According to r2SCAN meta-GGA, Sc$_{4}$SiS$_{2}$ (space group C2/m) has a volume per atom of 20 Å3/atom. At the r2SCAN meta-GGA level, Zr5Si3 (space group I4/mcm) shows a volume per atom of 19 Å3/atom. As measured, Zr5Si3 (P63/mcm) has a volume of 18.71 Å³/atom (diffraction). According to r2SCAN+rVV10, In$_{3}$Se$_{2}$S$_{2}$ (space group C2/m) has a volume per atom of 24 Å3/atom. At the r2SCAN meta-GGA level, ordered Mg$_{0.2}$Zn$_{0.8}$S (space group Cmc2$_{1}$) shows a volume per atom of 20 Å3/atom. At the r2SCAN+rVV10 level, KNOF2 (space group Pnma) shows a volume per atom of 15 Å3/atom. According to r2SCAN meta-GGA, Ni$_{16}$Sc$_{6}$Si$_{7}$ G-phase has a volume per atom of 13 Å3/atom. At the vdW-DF-cx level, TaBSe (space group R-3m) shows a volume per atom of 15 Å3/atom. At the r2SCAN meta-GGA level, CdSr$_{3}$Li$_{3}$ (space group Imm2) shows a volume per atom of 36 Å3/atom. At the r2SCAN meta-GGA level, Ga$_{4}$Rh$_{5}$Fe (space group P4/mmm) shows a volume per atom of 13 Å3/atom. According to r2SCAN meta-GGA, antiperovskite PbCa$_{3}$O has a volume per atom of 23 Å3/atom. Experimentally, it has a volume of 22.77 Å³/atom (diffraction). According to r2SCAN meta-GGA, ErPdCu4 (space group F-43m) has a volume per atom of 14 Å3/atom. At the HSE06+D3 level, InSiS$_{3}$ (space group P-31m) shows a volume per atom of 21 Å3/atom. At the r2SCAN meta-GGA level, Tb2NiSi2 (space group C2/m) shows a volume per atom of 19 Å3/atom. At the r2SCAN meta-GGA level, rock-salt hafnium monoboride shows a volume per atom of 14 Å3/atom. According to r2SCAN meta-GGA, MgGaAlTe4 (space group I-4) has a volume per atom of 33 Å3/atom. At the r2SCAN+U level, V$_{3}$O$_{10}$As (space group P-4m2) shows a volume per atom of 13 Å3/atom. At the r2SCAN+U level, NiNaIO$_{6}$ (space group P312) shows a volume per atom of 12 Å3/atom. At the r2SCAN meta-GGA level, Hf$_{4}$BN$_{3}$ (space group C2/m) shows a volume per atom of 12 Å3/atom. According to r2SCAN meta-GGA, La2Cu2In (space group P4/mbm) has a volume per atom of 24 Å3/atom. Experiment gives it a volume of 24.39 Å³/atom (diffraction). At the DFT (PBEsol) level, Hf2Ti2C3 (space group R-3m) shows a volume per atom of 13 Å3/atom. According to r2SCAN meta-GGA, BiNb$_{5}$ (space group P4$_{2}$/mmc) has a volume per atom of 19 Å3/atom. According to r2SCAN+rVV10, AgMg2GaSe4 (space group I-42m) has a volume per atom of 25 Å3/atom. At the HSEsol level, tetragonal TlSe (space group I4/mcm) shows a volume per atom of 28 Å3/atom. When TlSe (I4/mcm) is measured, the volume is 28.02 Å³/atom (diffraction). According to r2SCAN+U, Mo$_{6}$ZrFe$_{2}$Cs$_{2}$O$_{24}$ (space group P-1) has a volume per atom of 17 Å3/atom.